{"formula": "GdNaCs2H4F2", "sg": "Imm2", "xc": "r²SCAN+rVV10", "bulk modulus [GPa]": 24}
{"formula": "GaInZn5O8", "sg": "P21/m", "xc": "DFT-r2SCAN", "energy of formation [eV per atom]": -1.75}
{"formula": "rocksalt CaS", "sg": "Fm-3m", "xc": "r²SCAN+rVV10", "volume [Å³ per atom]": 22.8, "expt.": "volume 23.03 Å³/atom (diffraction)"}
{"formula": "CuAl21S32", "sg": "P-4m2", "xc": "the study of doping limits (r²SCAN+rVV10, against HSE06's band edges)", "p-type doping limit above the valence-band top [eV]": 0.98, "n-type doping limit below the conduction-band bottom [eV]": 0.63, "lower doping limit [eV]": 0.63}
{"formula": "Os2TaHf3N", "sg": "Fd-3m", "case": "(110) surface", "xc": "DFT-r2SCAN", "surface energy [J/m²]": 2.77}
{"formula": "RhSbP", "sg": "P21/c", "xc": "DFT-HSE06", "calculated least direct gap [eV]": 0.86, "calculated band gap with spin-orbit coupling [eV]": 0.72}
{"formula": "Mg5Pb5Ag8Li2S20", "sg": "I-4", "case": "(130) surface", "xc": "r²SCAN+rVV10", "remark": "perhaps lowered by a distortion", "surface energy [J/m²]": 0.58}
{"formula": "Ag16Al8ReB7Se32", "sg": "P-4", "xc": "HSEsol", "calculated band gap with spin-orbit coupling [eV]": 1.47, "density [g/cm³]": 5.70, "energy above competing phases [meV/atom]": 74}
{"formula": "K5C2N4Br", "sg": "I4/mmm", "xc": "DFT-HSE06", "calculated band gap [eV]": 3.77}
{"formula": "SnZnLiNaS4", "sg": "I-4", "case": "face: (0 0 1)", "xc": "r²SCAN+rVV10", "remark": "with most of the surface rearranged", "share of the equilibrium shape on {001} [%]": 14}
{"formula": "NiPd2Te2", "sg": "P321", "case": "(10-11) surface, no spin", "xc": "DFT-r2SCAN", "surface energy [J/m²]": 0.54}
{"formula": "Ga13Co3Rb2", "sg": "Pmma", "case": "(001) surface, spin-paired calculation", "xc": "DFT-r2SCAN", "surface energy [J/m²]": 0.32}
{"formula": "CdCu2SiS4", "sg": "P21/m", "xc": "r²SCAN+rVV10", "shear modulus [GPa]": 20, "Young's modulus [GPa]": 54}
{"formula": "Rh2LaP2", "sg": "P4/nmm", "case": "(100) surface", "xc": "DFT-r2SCAN", "work function [eV]": 3.85}
{"formula": "ScZr2Pd2", "sg": "I4/mmm", "xc": "DFT-r2SCAN", "net moment [μB per atom]": 0.00}
{"formula": "Rh2SrB2", "sg": "Fddd", "xc": "DFT-r2SCAN", "net moment [μB per atom]": 0.00}
{"formula": "CuNa2Cs3As2", "sg": "P63/mmc", "xc": "DFT-HSE06", "calculated band gap [eV]": 1.02}
{"formula": "K6Na3Al3Sb2As4", "sg": "Ibam", "xc": "r²SCAN+rVV10", "net moment [μB per atom]": 0.00}
{"formula": "Y5Ge3", "sg": "P63/mcm", "case": "(10-11) surface", "xc": "DFT-r2SCAN", "surface energy [J/m²]": 1.35}
{"formula": "ZnBeSe2", "sg": "Pmc21", "case": "carriers: holes", "xc": "a thermal average over PBEsol's bands (fitted to HSE06's, with spin-orbit coupling)", "holes' conductivity mass on HSE06's bands [mₑ]": 0.577}
{"formula": "Mo2V2O11", "sg": "Cc", "case": "Cu_i defect", "xc": "DFT-r2SCAN", "volume that one added Cu atom takes up [Å³]": 23.5, "change of the cell's net moment with one Cu atom added [μB]": 1.08}
{"formula": "NdCoOsSi2", "sg": "I-4m2", "case": "(001) surface, no spin", "xc": "DFT-r2SCAN", "surface energy [J/m²]": 1.60}
{"formula": "In3Pt2RuLa3", "sg": "P-62m", "xc": "DFT-r2SCAN", "shear modulus [GPa]": 25, "Young's modulus [GPa]": 69}
{"formula": "AlCoSr2O6", "sg": "Fm-3m", "xc": "DFT-r2SCAN", "volume [Å³ per atom]": 10.7}
{"formula": "ZnIn(PO4)(SO4)", "sg": "I-4m2", "xc": "DFT-r2SCAN", "energy of formation [eV per atom]": -1.82}
{"formula": "AlLaN2", "sg": "Pna21", "xc": "DD-RSH-CAM with spin-orbit coupling", "calculated excess of the least direct gap over the band gap by DD-RSH-CAM [eV]": 0.08}
{"formula": "HfPbO3", "sg": "R-3", "case": "(0001) surface", "xc": "DFT-r2SCAN", "surface energy [J/m²]": 0.04}
{"formula": "Ni16Nb6Ge3As4", "sg": "R-3m", "case": "C_i defect", "xc": "DFT-r2SCAN", "binding energy of one added C atom [eV]": 2.62, "volume that one added C atom takes up [Å³]": 1.0, "change of the cell's net moment with one C atom added [μB]": 0.00}
{"formula": "Ta4Ti9NaNS25", "sg": "P1", "xc": "DFT-r2SCAN", "density [g/cm³]": 3.75, "energy above competing phases [meV/atom]": 30, "cohesive energy [eV/atom]": 5.25, "states at Fermi level [per eV per atom]": 0.38}
{"formula": "TcNi4Mg14LiO20", "sg": "P2/m", "xc": "r²SCAN+U", "volume [Å³ per atom]": 9.3}
{"formula": "MgTiMoP3O12", "sg": "R3c", "xc": "r²SCAN+U+rVV10", "density [g/cm³]": 3.37, "energy above competing phases [meV/atom]": 42}
{"formula": "ZnMg4Se5", "sg": "R3m", "xc": "G₀W₀@r²SCAN (with r²SCAN's spin-orbit coupling added)", "calculated least direct gap by G0W0 with spin-orbit coupling [eV]": 3.52, "calculated excess of the least direct gap over the band gap by G0W0 with spin-orbit coupling [eV]": 0.00}